Compound, Symmetry, System, Method, Result, experiment
monoclinic indium monoselenide, "C2/m, no. 12", -, r2SCAN with independent particles and rev-vdW-DF2's gap, IPA optical dielectric constant 12.56; spread in the absorption edge across light polarizations 0.33 eV, InSe (phase not stated): electronic permittivity 6.2 (in the basal plane)
strontium nitride bromide (Sr2NBr), "R-3m, no. 166", -, r2SCAN with independent particles and HSE06's gap, IPA optical dielectric constant 4.40; Abbe no. 11.4; spread in the absorption edge across light polarizations 0.00 eV; photovoltaic efficiency limit for an absorber thickness of 500 nm 4.9 %; absorption coefficient at 589 nm 0.00 per μm, -
KNbS3, Cmc21, "gap: HSE06, wavelength: 589, thickness: 500", r2SCAN with independent particles and HSE06's gap, IPA optical dielectric constant 6.22, -
potassium hexaiodoplatinate (K2PtI6), "I4/m, no. 87", -, r2SCAN+rVV10 with independent particles and r2SCAN+rVV10's gap, IPA optical dielectric constant 7.53; spread in the absorption edge across light polarizations 0.32 eV, -
GeAs2Te4, "R-3m, no. 166", -, r2SCAN with independent particles and optB86b-vdW's gap, IPA optical dielectric constant 76.87; spread in the absorption edge across light polarizations 0.01 eV, -
hexagonal Ge2Sb2Te5, P-3m1, -, r2SCAN+D4 with independent particles and r2SCAN+D4's gap, IPA optical dielectric constant 49.63; spread in the absorption edge across light polarizations 0.23 eV, "Ge2Sb2Te5 (alloy, Fm-3m): electronic permittivity 37.1 (film, FTIR reflectance and ellipsometry)"
beta-LiAsSe2, -, -, r2SCAN+rVV10 with independent particles and r2SCAN+rVV10's gap, IPA optical dielectric constant 12.53; spread in the absorption edge across light polarizations 0.23 eV, -
Cs2Br5Cl, "P21/m, no. 11", -, r2SCAN+rVV10 with independent particles and HSE06's gap, IPA optical dielectric constant 4.02; Abbe no. 9.7; spread in the absorption edge across light polarizations 0.32 eV; absorption coefficient at 589 nm 0.00 per μm, -
chalcopyrite cadmium tin phosphide, "I-42d, no. 122", -, r2SCAN+rVV10 with independent particles and r2SCAN+rVV10's gap, IPA optical dielectric constant 10.98; spread in the absorption edge across light polarizations 0.10 eV, "electronic permittivity 10 (chalcopyrite, 300 K, unpolarized, infrared)"
Mo3Se2S4, "P-62m, no. 189", -, r2SCAN+rVV10 with independent particles and HSE06's gap, IPA optical dielectric constant 10.75; spread in the absorption edge across light polarizations 0.75 eV; photovoltaic efficiency limit for an absorber thickness of 500 nm 16.4 %; absorption coefficient at 589 nm 0.11 per μm, -
NaInTe2, I4/mcm, -, r2SCAN+rVV10 with independent particles and HSE06's gap, IPA optical dielectric constant 8.20; spread in the absorption edge across light polarizations 0.19 eV; photovoltaic efficiency limit for an absorber thickness of 500 nm 8.9 %; absorption coefficient at 589 nm 0.12 per μm, -
AgI2, "C2/m, no. 12", -, r2SCAN+rVV10 with independent particles and HSE06's gap, IPA optical dielectric constant 5.46; spread in the absorption edge across light polarizations 0.14 eV; photovoltaic efficiency limit for an absorber thickness of 500 nm 10.8 %; absorption coefficient at 589 nm 0.07 per μm, -